Benchmark for Na2S2O7 (P-1)

Formation energy: calculated: r2SCAN -1.748 eV/atom | expt.: -1938 kJ/mol, or -1.826 eV/atom (formation enthalpy, 298 K)
Density: calculated: r2SCAN 2.64 g/cm³ | expt.: 2.66 g/cm³ (298 K); 2.658 g/cm³; 2.7 g/cm³
Volume: calculated: r2SCAN 12.68 Å³/atom | expt.: 12.47 Å³/atom (diffraction)